Simulation summary

Formula & Space group & Theory & Average volume per atom [Å^3/atom] & experiment \\
\hline
KTl$_3$Mn$_2$Sn$_2$Te$_8$ & P222 & r2SCAN+rVV10 & 32.3 & - \\
LuCdF$_5$ & P2$_1$/c & PBE0 & 12.6 & - \\
RaNiO$_3$ & R$\bar{3}$m & DFT-r2SCAN & 13.4 & - \\
LaHfZr$_4$GeNbO$_{16}$ & P2$_1$ & DFT-r2SCAN & 11.8 & - \\
HfCo5 & F-43m & DFT-r2SCAN & 12.4 & - \\
yttrium monocarbide (YC) & C2/m & r2SCAN+rVV10 & 17.9 & - \\
magnesium tungstate (MgWO$_4$) & Cmmm & DFT-r2SCAN & 11.1 & MgWO4 (P2/c): volume = 10.98 Å³/atom (diffraction) \\
Cs$_2$Rh$_2$CuZnAs$_2$S$_2$ & P$\bar{4}$m2 & DFT-r2SCAN & 23.3 & - \\
3C-SiC & F-43m & DFT-r2SCAN & 10.3 & volume = 10.35 Å³/atom (diffraction) \\
Si$_{11}$As$_7$ & P2/m & DFT-r2SCAN & 25.8 & - \\
CuBeSi & F$\bar{4}$3m & DFT-r2SCAN & 13.0 & - \\
MgAl$_3$Si$_4$ & Im$\bar{3}$m & DFT-r2SCAN & 15.8 & - \\
ScZrNi$_4$B$_4$C$_2$ & P4/mmm & DFT-r2SCAN & 10.0 & - \\
Na$_3$TlF$_6$ & R3 & r2SCAN+rVV10 & 13.9 & - \\
Y4Ni3ZrO14 & R-3m & r2SCAN+U & 11.3 & - \\
BeAlSiO$_3$N & Pca2$_1$ & DFT-r2SCAN & 10.2 & - \\
ScS2 & R3m & rev-vdW-DF2 & 21.9 & - \\
CuPt$_3$O$_6$ & Cmmm & r2SCAN+U & 11.2 & - \\
RhGeTe & Pbca & DFT-r2SCAN & 19.9 & - \\
ErPd2In & Fm-3m & r2SCAN+rVV10 & 18.5 & volume = 18.63 Å³/atom (diffraction) \\
ordered Mg$_{0.2}$Zn$_{0.8}$O & P3m1 & DFT-r2SCAN & 11.8 & - \\
Ag3BO3 & R-3c & DFT-HSE06 & 14.1 & volume = 13.59 Å³/atom (diffraction) \\
Zr$_3$B$_4$P & P$\bar{6}$m2 & DFT-r2SCAN & 12.2 & - \\
SbTe & R$\bar{3}$m & rev-vdW-DF2 & 33.9 & - \\
Pt$_2$HfO$_6$ & C2/m & DFT-HSE06 & 13.8 & - \\
NaIn$_2$N$_2$ & R$\bar{3}$m & r2SCAN+rVV10 & 16.5 & - \\
Cu$_2$SCl & P$\bar{3}$m1 & DFT-r2SCAN & 18.6 & - \\
ordered CdSb$_{0.5}$As$_{0.5}$ & P2$_1$2$_1$2$_1$ & r2SCAN+rVV10 & 26.1 & - \\
Al$_2$IrO$_6$ & P4$_2$/mnm & DFT-r2SCAN & 9.5 & - \\
Ta$_2$Fe$_4$GaAl & R$\bar{3}$m & DFT-r2SCAN & 12.6 & - \\
TiMnPt$_2$Si$_2$ & Pmn2$_1$ & DFT-r2SCAN & 14.7 & - \\
Li3YP2 & P-3m1 & r2SCAN+rVV10 & 16.0 & - \\